DFT results

Formula	Space group	Case	Method	Remark	Result	experiment
Co4RuZr	No. 216	-	SevenNet-0 (machine-learned potential)	-	frequency of the lowest Γ-point optical mode (negative values denote imaginary frequencies) 84.13 cm⁻¹	-
HfGa2-type Al2Ti	-	-0.75% equibiaxial strain in (001)	r2SCAN	-	volume per atom 15.5 Å3/atom	unstrained Al2Ti (Cmmm): volume = 16.09 Å³/atom (diffraction)
NbTiSrNaO6	No. 216	-	BEEF-vdW	-	frequency of the lowest Γ-point optical mode (negative values denote imaginary frequencies) -184.8 cm⁻¹	-
VTi3S6Se2	No. 156	-	HSEsol	-	magnetization M 0.08 Bohr magnetons per atom	-
Ni4Ir3Hf2	No. 12	cell parameters taken from Hf2Co3Ni4	optPBE-vdW	-	electronic density of states near the Fermi level (within about 0.2 eV) 0.751 states/eV per atom	-
Au3Co3Fe	No. 8	-	HSE06	doubtful: it includes the strain energy of another functional's geometry	enthalpy of formation -0.01 eV/atom	-
Pt3V4Ti	No. 65	-	RPA@r2SCAN	-	enthalpy of formation -0.49 eV/atom	-
Sc3CoIn2	P4/mmm	at 10 GPa	r2SCAN	-	electronic density of states near the Fermi level (within about 0.2 eV) 0.378 states/eV per atom; spin polarization near the Fermi level -17.85 %	-
Na4Si3Ge	No. 25	-	r2SCAN	-	volume per atom 23.9 Å3/atom	-
CuMoSe4	P-1	-	PBEsol	-	calculated energy gap 0.00 eV	-
RuCu2O5	I4mm	-2.4% biaxial strain in the (001) plane	PBEsol+DMFT	-	maximum dynamically screened moment of a d shell in the paramagnetic state 0.818 μB; instantaneous d-shell moment (maximum over sites) 1.507 μB	-
Y2LaCaTe4	No. 74	Imma configuration, 46% heteroatomic pairs	PBEsol	-	electronic density of states near the Fermi level (within about 0.4 eV) 0.522 states/eV per atom; energy difference ΔE with respect to the P2/m ordered configuration 0.026 meV/atom	-
ZnAg2IrSc4	No. 166	-	PET-OMAD-S (machine-learned potential)	-	frequency of the lowest Γ-point optical mode (negative values denote imaginary frequencies) 71.42 cm⁻¹	-
Al2Ba2O5	No. 123	-	MACE-MPA-0 (machine-learned potential)	-	elastic stiffness constant C44 82.15 GPa; polycrystalline Poisson's ratio ν (Hill average) 0.257	-
C2H6Hg2O6S2	No. 15	external pressure of 3 GPa	HSEsol+SOC	-	conduction-band effective mass 0.66 m0	-
C24H56BiI9N4	No. 2	-	DD-RSH-CAM	-	calculated lowest direct bandgap 3.929 eV	optical gap = 1.58 eV (absorption onset)
KCN	No. 9	external pressure of 2 GPa	LDA	-	calculated lowest direct bandgap 4.393 eV	-
GaIn3P3As	No. 8	-	PBEsol	-	median of the optical transition energies 3.667 eV	-
C2HgN2O2	No. 64	external pressure of 4.5 GPa	HSE06+D3	-	cell length a 5.287 Å; unit cell dimension b 10.83 Å; lattice constant c 6.449 Å; calculated density 5.121 g cm⁻³; mean NN distance 1.300 Å; minimum first-shell distance around Hg 2.022 Å	C2HgN2O2 (Cmce) at ambient pressure: density = 4.42 g/cm³ (fulminate); C2HgN2O2 (Cmce): a = 5.47, b = 10.376, c = 7.7 Å (295 K, X-ray diffraction, on the paper's own axes)
NiRaCl6	No. 166	-	r2SCAN	-	compression modulus 27 GPa	-
AlFe2Hf	No. 225	ε_[110] = -2%, uniaxial	r2SCAN	-	volume per atom 13.3 Å3/atom	-
BiPd2Y	No. 123	P4/mmm configuration, 67% heteroatomic pairs	LDA	-	calculated energy gap 0.00 eV	-
NbZr2Ru4Ge2Si2	Immm	-	r2SCAN-L	doubtful: it includes the strain energy of another functional's geometry	enthalpy of formation -0.59 eV/atom	-
VSiP	P4/nmm	-	GAM	-	frequency of the lowest Γ-point optical mode (negative values denote imaginary frequencies) 157.5 cm⁻¹	-
Al3In4P4Sb3	No. 160	-	PBEsol+D3(BJ)	doubtful: it includes the strain energy of another functional's geometry	enthalpy of formation -0.10 eV/atom	-
In2Cu2Au7	No. 71	+3% equibiaxial strain in (001)	r2SCAN	-	cell length a 3.873 Å; unit cell dimension b 8.365 Å; lattice constant c 12.38 Å; calculated density 14.37 g cm⁻³; mean NN distance 2.790 Å; minimum first-shell distance around In 2.815 Å	-
Cs2TeO2F4	No. 139	-	mBJ	-	conduction-band effective mass 2.46 m0	-
Hf13Ba2O22	No. 64	-	PBEsol	-	volume per atom 12.9 Å3/atom	-
NiV2	No. 139	-	PET-OMat-S (machine-learned potential)	-	enthalpy of formation -0.01 eV/atom	-
Ge5S2SeTe2	No. 12	-	r2SCAN	-	enthalpy of formation -0.05 eV/atom	-
Zr3GeP	No. 63	-	HSEsol	-	calculated energy gap 0.00 eV	-
gamma′-Ni3Al	Pm-3m	-	PBEsol+DMFT	-	maximum dynamically screened moment of a d shell in the paramagnetic state 0.147 μB; instantaneous d-shell moment (maximum over sites) 0.998 μB; mass enhancement m*/m 1.646	-